With r2SCAN+D3(BJ)-ATM, we obtain for KNa2POS3 (space group Cm) (+3% biaxial strain in the (001) plane) a direction-averaged optical dielectric constant of 3.223 and an isotropically averaged refractive index n(λ → ∞) of 1.795.
Calculations on CsKLi₂ZrSe₄ (space group P2) (uniaxial [100] strain of -2%) with GGA-PBEsol yield a softest optical mode frequency at q = 0 (negative if unstable) of 28.75 1/cm, a direction-averaged optical dielectric constant of 4.275 and an isotropically averaged refractive index n(λ → ∞) of 2.068.
With r²SCAN, we obtain for BeZnSi₂SbP₃ (space group P1) a V/N of 20 Å³ per atom.
Calculations on VSe (space group P6̄m2) with GGA-PBEsol yield a V/N of 15 Å³ per atom. Measurements on VSe (P63/mmc) find a volume of 16.59 Å³/atom (diffraction).